DFT results

Experiment gives bulk HgS (P3221) a band gap of 2.0 eV. DFT-HSE06 predicts that the (10-10) facet of mercury(II) sulfide (HgS) in P6_3mc (7.4 Å thin film) has a theoretical band gap of 1.3 eV. DFT-PBEsol predicts that the (11-20) facet of delafossite copper indium oxide in R-3m (9.9 Å thin film) has a theoretical band gap of 0.3 eV. In experiments on PbSe (Fm-3m), the band gap is 0.27 eV (powder, diffuse reflectance). TPSS predicts that rocksalt lead monoselenide in Fm-3m has a theoretical band gap of 0.4 eV. As measured, bulk CaF2 (fluorite, Fm-3m) has a band gap of 12.0 eV. HSE06@PBE predicts that the (111) facet of fluorite calcium difluoride (12.6 Å thin film) has a theoretical band gap of 8.8 eV. HSEsol predicts that Cl5Cs2FPt in I4mm has a theoretical band gap of 3.4 eV. As measured, CsI (Pm-3m) has an optical gap of 5.88 eV (9 K, three-photon spectroscopy). DFT (LDA) predicts that B1 caesium iodide has a theoretical band gap of 3.8 eV. BLYP gives the (110) facet of CoMnNiPd in Pmm2 (4.2 Å thin film) a theoretical band gap of 0.0 eV. HSE06@PBE gives the (010) facet of O4SiSn in Cmmm (9.8 Å thin film) a theoretical band gap of 2.9 eV. HSE06@PBE gives the (100) facet of Cd2SSe in Pmn2_1 (6.4 Å thin film) a theoretical band gap of 2.4 eV. When bulk RuSi (P213) is measured, the band gap is 0.31 eV (activated resistivity). DFT-HSE06 gives the (001) facet of FeSi-type ruthenium monosilicide (9.4 Å thin film) a theoretical band gap of 0.0 eV. HSE06@PBE gives a film, in (010) orientation, of hafnium zirconate (HfZrO4) (with a thickness of about 10 Å, orientation given in the ordered crystal's own axes) a theoretical band gap of 5.2 eV. In the lab, bulk SiO2 (phase not stated) shows a band gap of 9.0 eV (indirect). HSE06@PBE gives the (001) facet of alpha-cristobalite silicon(IV) oxide in P4_12_12 (5.3 Å thin film) a theoretical band gap of 5.2 eV.